{"formula": "indium gallium aluminum phosphide In2GaAlP4", "sg": "I-4", "xc": "r2SCAN", "static dielectric constant": 12}
{"formula": "Na2MgSiS4", "sg": "I-4", "xc": "r2SCAN", "static dielectric constant": 8}
{"formula": "Na2Sr2Ti4VSi2O16(PO4)", "sg": "P1", "xc": "r2SCAN", "static dielectric constant": 42}
{"formula": "InTeBr", "sg": "P21/c", "xc": "r²SCAN+rVV10", "static dielectric constant": 10}
{"formula": "cesium mercury tantalum telluride CsHgTaTe4", "sg": "I-4", "xc": "r2SCAN", "static dielectric constant": 11}
{"formula": "α-ZnP2", "sg": "P43212", "xc": "r2SCAN", "static dielectric constant": 10, "experiment": "ZnP2 (P21/c): static permittivity = 9.1 (along a)"}
{"formula": "Be2GeO4", "sg": "R-3", "xc": "r²SCAN+rVV10", "static dielectric constant": 6}
{"formula": "strontium oxide SrO2", "sg": "I4/mmm", "xc": "r2SCAN", "static dielectric constant": 12}
{"formula": "Mg2ZnP2", "sg": "P3m1", "xc": "r2SCAN", "static dielectric constant": 24}
{"formula": "thallium scandium sulfide TlScS2", "sg": "P63/mmc", "xc": "r2SCAN", "static dielectric constant": 28}
{"formula": "TlNi2S3", "sg": "R-3m", "xc": "r²SCAN+rVV10", "static dielectric constant": 22}
{"formula": "shandite-type Co3InSnS2", "xc": "r²SCAN+rVV10", "static dielectric constant": 50}
{"formula": "Ga2GeO5", "sg": "C2/m", "xc": "r2SCAN", "static dielectric constant": 9}
{"formula": "ZnNi(CN)4", "sg": "I-4m2", "xc": "r2SCAN", "static dielectric constant": 4}
{"formula": "SnGe2Te3", "sg": "P3m1", "xc": "r²SCAN+rVV10", "static dielectric constant": 122}
{"formula": "Li5OBr3", "sg": "P4/mmm", "xc": "r2SCAN", "static dielectric constant": 14}